First-principles data

At the vdW-DF3-opt1 level, Ti3Al (space group P63/mmc) (remark: doubtful: it includes the strain energy of another functional's geometry) shows a formation energy per atom of -0.3 eV/atom. In the lab, Ti3Al (P63/mmc) shows a formation enthalpy of -0.255 eV/atom (298 K).
According to rev-vdW-DF2, Mg4Ru2CuAg (space group P4/mmm) (2 + 2 superlattice) (remark: doubtful: it includes the strain energy of another functional's geometry) has a formation energy per atom of 0.0 eV/atom.
At the MS-PBEl level, Ta5Nb5Mn2 (space group Pmma, orthorhombic) (superlattice with 2/2 periodicity) (remark: doubtful: it includes the strain energy of another functional's geometry) shows a formation energy per atom of 0.0 eV/atom.
At the PBEsol level, Ca2HfTiSb4 (space group P2/m) (1 + 1 superlattice) shows a formation energy per atom of -0.7 eV/atom.
At the PBEsol level, ZrTiGe2O8 (space group P2/c) (2 + 2 superlattice) shows a formation energy per atom of -2.5 eV/atom.
At the PBEsol level, Ge2HfZrO6 (space group Pm, monoclinic) (superlattice with 1/1 periodicity) shows a formation energy per atom of -2.6 eV/atom.
At the PET-OMat-S (machine-learned potential) level, RhPt2Al2 (space group Cmmm, orthorhombic) shows a formation energy per atom of -0.9 eV/atom.
At the HSE06 level, Ba2Co3Rh3Pb4 (space group P6/mmm) (2 + 2 superlattice) (remark: doubtful) shows a formation energy per atom of -0.2 eV/atom.
According to r2SCAN+D3(BJ), chalcopyrite CuTlSe2 (remark: doubtful: it includes the strain energy of another functional's geometry) has a formation energy per atom of -0.3 eV/atom. When it is measured, the formation enthalpy is -97.91 kJ/mol (298 K, EMF with Cu4RbCl3I2 solid electrolyte).
At the HSE06 level, AgFeCl3I (space group P1, triclinic) shows a formation energy per atom of -0.8 eV/atom.
According to r2SCAN+rVV10, TiCr2 (space group Fd-3m) has a formation energy per atom of 0.1 eV/atom.
According to HSE06, Cr4AsP (space group P4/mmm, tetragonal) (superlattice with 1/1 periodicity) (remark: not the ground state; doubtful: it includes the strain energy of another functional's geometry) has a formation energy per atom of 0.1 eV/atom.
At the PBEsol level, Fe2PtPdSi2 (space group P4mm, tetragonal) shows a formation energy per atom of -0.5 eV/atom.
According to MACE-MPA-0 (machine-learned potential), LaSc3P4 (space group Cmmm, orthorhombic) has a formation energy per atom of -1.5 eV/atom.
According to r2SCAN, ZnSnTe2 (space group P-3m1, trigonal) (superlattice with 3/3 periodicity) has a formation energy per atom of -0.2 eV/atom.
According to LDA, NbTiWCo (space group P4mm, tetragonal) (remark: doubtful: it includes the strain energy of another functional's geometry) has a formation energy per atom of -0.1 eV/atom.
According to r2SCAN, ScTaN2 (space group R3m, rhombohedral) has a formation energy per atom of -1.8 eV/atom.
According to r2SCAN, NbMnNi2 (space group I4/mmm, tetragonal) has a formation energy per atom of -0.2 eV/atom.
According to r2SCAN, MnRuP4 (space group P2/m, monoclinic) has a formation energy per atom of -0.5 eV/atom.
At the r2SCAN level, Th2CuAgP2O2 (space group P-4m2, tetragonal) shows a formation energy per atom of -2.1 eV/atom.
At the r2SCAN level, CoNiSi2 (space group P2_1, monoclinic) shows a formation energy per atom of -0.5 eV/atom.
At the r2SCAN-L level, Ti2Ni3 (space group Cmcm, orthorhombic) (remark: doubtful: it includes the strain energy of another functional's geometry) shows a formation energy per atom of -0.4 eV/atom.
According to BLYP, LaCuAuGa2 (space group I-4m2, tetragonal) (remark: doubtful: it includes the strain energy of another functional's geometry) has a formation energy per atom of -0.5 eV/atom.
At the SevenNet-l3i5 (machine-learned potential) level, Mg2YLuAu4Zn4 (space group P2/m, monoclinic) (superlattice with 1/1 periodicity) shows a formation energy per atom of -0.6 eV/atom.